Computed values

orthorhombic Ca2 Co1 O3 in Immm, constrained to the Ca2MnO3 lattice by LDA -> density of states within about 0.4 eV of the Fermi level 0.695 states/eV per atom, largest spin moment on one atom 2.408 μB
trigonal ordered Mg0.5Cd0.5S in P3m1 by LDA -> volume 23 Å³ per atom
orthorhombic Ge2 U1 in Cmmm, +3% (100) biaxial strain by HSE06 -> net moment 0.6 μB per atom [measured: unstrained Ge2 U1 (Cmmm): saturation moment per atom 0.47 μB (single crystal, 2 K, SQUID magnetometry)]
Nb4VC3 in P63/mmc by MACE-MPA-0 (machine-learned potential) -> energy of formation -0.4 eV per atom